Calculated properties

| Formula | Symmetry | Theory | Remark | Formation enthalpy [eV atom⁻¹] | observed |
|---|---|---|---|---|---|
| Zn4PtHf5 | P4/mmm | DFT-HSE06 | doubtful: it includes the strain energy of another functional's geometry | -0.35 | - |
| Nb2TiSi6 | C222 | DFT-r2SCAN | - | -0.54 | - |
| Cd2Ag3CuI8 | C2 | DFT-HSE06 | - | -0.62 | - |
| Co4Pt4Mn | I4/mmm | SevenNet-0 (machine-learned potential) | - | -0.10 | - |
| WCaSrO5 | P1 | DFT-PBEsol | - | -2.75 | - |
| VPt3 | P21/m | DFT-HSE06 | doubtful: it includes the strain energy of another functional's geometry | -0.53 | VPt3 (I4/mmm): formation enthalpy = -110 kJ/mol (direct synthesis calorimetry at 1473 K) |
| MoLa4SeS2Te8 | Cm | rev-vdW-DF2 | - | -0.95 | - |
| ZnTe | - | DFT (LDA) | doubtful: it includes the strain energy of another functional's geometry | -0.42 | formation enthalpy = -28.1 kcal/mol (298 K) |
| AlPd3Sc2 | P-3m1 | PET-OMat-S (machine-learned potential) | - | -0.91 | - |
| CoZrSi | Pnma | PET-OMat-S (machine-learned potential) | - | -0.87 | - |
| Ni3Pt2 | Pm | DFT-PBEsol | - | -0.03 | - |
| RaS2 | C2/c | DFT-HSE06 | doubtful: it includes the strain energy of another functional's geometry | -1.47 | - |
| Al2Ga8N4As5P | Pm | SevenNet-l3i5 (machine-learned potential) | - | -0.19 | - |
| Zn4LaBa | P6/mmm | vdW-DF3-opt2 | doubtful: it includes the strain energy of another functional's geometry | -0.33 | - |
| hexagonal FeBaO3 | - | DFT-r2SCAN | doubtful: it includes the strain energy of another functional's geometry | -2.25 | - |
| ThNa2P2 | P-3m1 | SevenNet-0 (machine-learned potential) | - | -0.86 | - |
| ordered PtSe0.5S0.5 | P42 | WC | doubtful: it includes the strain energy of another functional's geometry | -0.21 | - |
| Ta2TiZr5N2 | I4/mmm | DFT-r2SCAN | - | -0.73 | - |
| TcSr2O4 | I4/mmm | DFT (LDA) | doubtful: it includes the strain energy of another functional's geometry | -2.73 | - |
| Sc6HfZr | Pmm2 | MACE-MPA-0 (machine-learned potential) | - | 0.00 | - |
| PtNi3Co2Si6 | Pm | DFT-PBEsol | - | -0.58 | - |
| Cs2AgFeCl6 | Fm-3m | DFT-HSE06 | not the ground state | -1.47 | - |
| PtPdMn2Te8 | C2/m | WC | doubtful: it includes the strain energy of another functional's geometry | -0.20 | - |
| Sb3AsSe6 | P21/m | DFT (LDA) | doubtful: it includes the strain energy of another functional's geometry | -0.16 | - |
| Na2HgF4 | C2/m | BEEF-vdW | doubtful: it includes the strain energy of another functional's geometry | -2.24 | - |
| AuNaO2 | Cmcm | DFT (LDA) | doubtful: it includes the strain energy of another functional's geometry | -0.98 | - |
| TaLa2N3O | Immm | r²SCAN+rVV10 | - | -2.09 | - |
| PbZrO3 | R-3c | DFT (LDA) | doubtful: it includes the strain energy of another functional's geometry | -2.77 | - |
| Na2Tl3Br5 | C2/m | GAM | doubtful: it includes the strain energy of another functional's geometry | -1.23 | - |
| ordered HfS0.5Te1.5 | C2/m | PET-MAD-S 1.6 (machine-learned potential) | doubtful: it includes the strain energy of another functional's geometry | -1.20 | - |
| Zn3HgS3Se | R3m | r²SCAN+SOC | doubtful: it includes the strain energy of another functional's geometry | -0.76 | - |
| AuCsO | I4/mmm | DFT-HSE06 | - | -0.81 | - |